Calculated properties

## Pt1 Y3 (Pnma)
r2SCAN meta-GGA results
calculated band-gap energy: 0.00 eV

## Al3AsO6 (P-3)
HSE06 hybrid DFT results
calculated band-gap energy: 5.45 eV

## Tl2GeF6 (P-3m1)
HSE06 hybrid DFT results
calculated band-gap energy: 6.25 eV

## I1 In2 Li1 Te3 (Cm)
r2SCAN+rVV10 results
calculated band-gap energy: 1.49 eV

## P1 Pt3 Si5 (Imm2)
r2SCAN meta-GGA results
calculated band-gap energy: 0.00 eV

## Cl5 K2 N1 Os1 (Pnma)
DD-r2SCANH with spin-orbit coupling results
calculated band-gap energy: 4.80 eV

## Li1 O7 P2 Sb1 (P2_1)
r2SCAN meta-GGA results
calculated band-gap energy: 4.73 eV

## KAuCl3 (C2/m)
HSE06 hybrid DFT results
calculated band-gap energy: 1.37 eV

## Ir1 Mg1 Rh6 (Fm-3m)
r2SCAN meta-GGA results
calculated band-gap energy: 0.00 eV

## Bi1 S2 Sb1 Te1 (R-3m)
HSE06 hybrid DFT results
calculated band-gap energy: 1.14 eV

## Ag2 I6 Se1 (C2/m)
HSE06 with spin-orbit coupling results
calculated band-gap energy: 1.08 eV

## Ba2 Bi1 P1 Sr1 (P-6m2)
r2SCANh results
calculated band-gap energy: 1.31 eV

## Na3TcO2N2 (Fmm2)
an optimally tuned hybrid with spin-orbit coupling results
calculated band-gap energy: 4.64 eV

## Zn2PBr (Pna21)
r2SCAN meta-GGA results
calculated band-gap energy: 2.39 eV

## Al2 As1 Cu1 Se2 (I-4m2)
HSE06 hybrid DFT results
calculated band-gap energy: 1.83 eV

## gamma-AgI
r2SCAN meta-GGA results
calculated band-gap energy: 1.82 eV
measured: band gap 2.91 eV (γ (zincblende), liquid-helium temperature where available)

## S3 Ti1 (P2_1/m)
HSE06 hybrid DFT results
calculated band-gap energy: 1.08 eV
measured: band gap 1.07 eV (optical absorption)

## Na4MgCr3O12 (C2/c)
r2SCAN meta-GGA results
calculated band-gap energy: 2.97 eV

## Mg3 Pd1 Y2 (P4/mmm)
GGA-PBEsol results
calculated band-gap energy: 0.00 eV

## Ba1 O3 Te1 (P2_1/m)
G0W0 with spin-orbit coupling results
calculated band-gap energy: 4.78 eV
measured: optical gap 3.8 eV (from a Tauc plot for direct transitions, at an unstated temperature, by diffuse reflectance, on a powder)

## Co2O3 (R-3c)
HSE06 hybrid DFT results
calculated band-gap energy: 3.64 eV
measured: Co2O3 (phase not stated): band gap 1.8 eV (approximate value)

## Bi2 Cs2 O6 Zr1 (R-3m)
HSE06 hybrid DFT results
calculated band-gap energy: 4.41 eV

## ordered K0.5Na0.5H (I4_1/amd)
r2SCAN+rVV10 results
calculated band-gap energy: 3.70 eV

## LiCaAuSb (F-43m)
r2SCAN meta-GGA results
calculated band-gap energy: 0.00 eV

## CaSnH (P4/nmm)
r2SCAN meta-GGA results
calculated band-gap energy: 0.00 eV

## half-Heusler ZrPdSn
HSE06 hybrid DFT results
calculated band-gap energy: 0.66 eV

## CaNi2Si2 (I4/mmm)
GGA-PBEsol results
calculated band-gap energy: 0.00 eV

## Cl2 O6 V2 Zr1 (P-3m1)
HSE06 hybrid DFT results
calculated band-gap energy: 3.72 eV

## Ge1 Pb2 S4 Sn1 (Cm)
HSE06 hybrid DFT results
calculated band-gap energy: 1.56 eV

## chalcopyrite AgGaSe2
DD-r2SCANH with spin-orbit coupling results
calculated band-gap energy: 1.53 eV
measured: band gap 1.7 eV (optical absorption edge)

## B2 Ba1 Hf1 O6 (R-3)
HSE06 hybrid DFT results
calculated band-gap energy: 6.60 eV

## Cl9 Ga4 H5 N2 (P1)
HSE06 hybrid DFT results
calculated band-gap energy: 5.16 eV